At the LDA+SOC level, TiMo2SiC4 [P3m1] shows a mean density of states in a window of roughly ±0.2 eV centred on EF of 0.260 states/eV per atom.
According to r2SCAN meta-GGA, PtSe2 (platinum diselenide) [Pnnm, orthorhombic] has a mean density of states in a window of roughly ±0.2 eV centred on EF of 0.495 states/eV per atom, an isotropically averaged Drude plasma energy of 2.758 eV and an orientation-averaged ρλ product of 26.09 10⁻¹⁶ Ω m². Experimentally, PtSe2 (P-3m1) has a plasma energy of 1.09 eV (in the basal plane, 10 K, Drude-Lorentz fit to infrared conductivity).